compound & space group & system & method & result & measured \\
\hline
FeNi$_{3}$ & I4/mmm, tetragonal & - & r2SCAN meta-GGA & magnetic moment per atom 1.26 Bohr magnetons per atom & FeNi3 (Cu3Au type, Pm-3m): saturation moment per atom 1.2 μB (0 K, ordered state) \\
Ni$_{2}$CaSi & P6$_{3}$/mmc, hexagonal & - & DFT (PBEsol) & cell volume per atom 16.4 Å3/atom & volume 17.16 Å³/atom (diffraction) \\
gallium(III) phosphide & - & (110) film, t ≈ 8 Å, outermost P atoms replaced with As & DFT (PBEsol) & IP 4.99 eV & - \\
copper indium telluride (110) & I-42d, tetragonal & film 6.7 angstroms in thickness & r2SCAN meta-GGA & surface energy σ 0.34 J m⁻² & - \\
VNbO4 & I-4m2 & (100) surface, 3.9 Å film & r2SCAN meta-GGA & maximum atom-resolved spin moment 1.747 μB & - \\
Ir$_{3}$RuO$_{8}$ & Cmmm, orthorhombic & - & DFT (PBE) & DOS near E$_{F}$ (about ±0.4 eV) 0.474 states/eV per atom & - \\
ordered CdS$_{0.25}$Se$_{0.25}$Te$_{0.5}$ & P3m1, trigonal & neutral vacant Se site (Va$_{\mathrm{Se}}$), 32-atom simulation cell, with respect to the elemental phases & DFT (PBE) & E$_{form}$ 2.65 eV & - \\
ordered Hf$_{0.5}$Ti$_{0.5}$Ge (010) & Amm2, orthorhombic & film 7.6 angstroms in thickness & r2SCAN+rVV10 & DOS near E$_{F}$ (about ±0.2 eV) 0.677 states/eV per atom & - \\
Ga2PAs & C2/m & (001) surface, 6.7 Å film & HSE06@PBE & CBM depth below vacuum 4.18 eV & - \\
BiSbTe3 & R3m & sheet, 1 layer & PBE+D3(BJ) & cleaving energy 0.49 J m⁻² & - \\
Ru$_{2}$TaTi & P4/mmm, tetragonal & neutral vacant Ta site (Va$_{\mathrm{Ta}}$), supercell size: 32 atoms & DFT (PBEsol) & average outward displacement of the defect's nearest neighbors -0.052 Å; maximum host-atom displacement Δr$_{max}$ 0.108 Å & - \\
hafnium mononitride (10-10) & P6$_{3}$/mmc, hexagonal & film 10.8 angstroms in thickness & DFT-LDA & DOS near E$_{F}$ (about ±0.2 eV) 0.379 states/eV per atom & - \\